Computed values

Task: estimate the PBE result for the chalcostibite copper antimony disulphide (1 0 0) surface (film thickness 12.0 Å).
Answer: theoretical smallest direct gap 0.524 eV
As measured, bulk CuSbS2 (Pnma) has a smallest direct gap of 1.6 eV (300 K, optical absorption).

Q: What does HSE06@PBE give for HfZrS2Se2 [Cm]?
A: The theoretical smallest direct gap is 1.309 eV.

Q: What does r²SCAN give for PbTe [P63/mmc]?
A: The theoretical smallest direct gap is 0.481 eV.
In experiments on PbTe (rocksalt, Fm-3m), the smallest direct gap is 0.32 eV (300 K).

Q: What does rSCAN give for boron nitride (BN) [F-43m]?
A: The theoretical smallest direct gap is 9.534 eV.
As measured, BN (hexagonal (h-BN), P63/mmc) has a smallest direct gap of 6.45 eV (film, doped, 300 K, photocurrent excitation spectroscopy).